DFT results

formula & symmetry & case & observed & method & result \\
\hline
hexagonal K$_{2}$InAs & P6$_{3}$/mmc & - & - & PET-MAD-S 1.6 (machine-learned potential) & atomic volume 32.1 Å³ per atom \\
tetragonal Ba$_{2}$HfS$_{4}$ & I4/mmm & - & - & HSEsol & calculated band gap 1.56 eV \\
InS & - & atomically thin sheet & - & PBE & IP 6.49 eV \\
hexagonal WMoSe$_{2}$Te$_{2}$ & P$\bar{6}$m2 & - & - & optB88-vdW & second-order elastic constant C$_{44}$ 12.15 GPa \\
tetragonal K$_{2}$BrCl & P4/mmm & - & - & optB88-vdW & atomic volume 28.6 Å³ per atom \\
trigonal Hf$_{8}$Al$_{4}$CN$_{3}$ & P$\bar{3}$m1 & - & - & SevenNet-l3i5 (machine-learned potential) & Voigt–Reuss–Hill shear modulus 62.48 GPa; VRH-averaged elastic modulus E 163.8 GPa; second-order elastic constant C$_{11}$ 214.7 GPa; second-order elastic constant C$_{12}$ 105.4 GPa; second-order elastic constant C$_{13}$ 104.6 GPa; second-order elastic constant C$_{33}$ 242.4 GPa \\
InAl2N3 & Cmc21 & -1% biaxial strain in the (001) plane & - & r2SCAN & conduction-band effective mass 0.28 mₑ \\
4H-SiC & P63mc & at 6 GPa & SiC (51-layer polytype, R3m) at ambient pressure: volume 10.34 Å³/atom (diffraction) & GFN1-xTB (tight binding) & atomic volume 11.0 Å³ per atom \\
orthorhombic SnO & Cmce & started as Cmc21 & - & PBE+D3(BJ) & E − E(Cmce, form 1) -0.090 meV/atom \\
trigonal Ta$_{3}$MoS$_{7}$Se & P3m1 & - & - & r²SCAN+D3(BJ) & atomic volume 19.4 Å³ per atom \\
monoclinic Ta$_{2}$Ru$_{2}$PtCo$_{3}$ & C2/m & - & - & MACE-MPA-0 (machine-learned potential) & compression modulus 263 GPa \\
BiSb$_{3}$Se$_{2}$Te$_{4}$ & - & atomically thin sheet, +1.6% uniaxial strain in its plane, at right angles to a shortest lattice vector & - & PBEsol & electron affinity 4.51 eV \\
rhombohedral ScGaAl$_{2}$O$_{6}$ & R3 & +3.6% biaxial strain in the (10-10) plane & - & LDA & harmonic mean of the directional hole effective masses 1.157 mₑ; energy difference ΔE with respect to the unstrained lattice 27.53 meV/atom; average in-plane stress (tensile positive) 12.80 GPa \\
rhombohedral Fe$_{2}$Co$_{4}$InAl & R$\bar{3}$m & +2.4% biaxial strain in the (0001) plane & - & PBEsol & atomic volume 12.3 Å³ per atom \\
trigonal Co$_{2}$RhPt & P3m1 & - & - & PBE & calculated band gap 0.00 eV \\
cubic MgTe & Fm$\bar{3}$m & started as rocksalt & MgTe (P63mc): volume 32.42 Å³/atom (diffraction) & LDA & atomic volume 25.5 Å³ per atom \\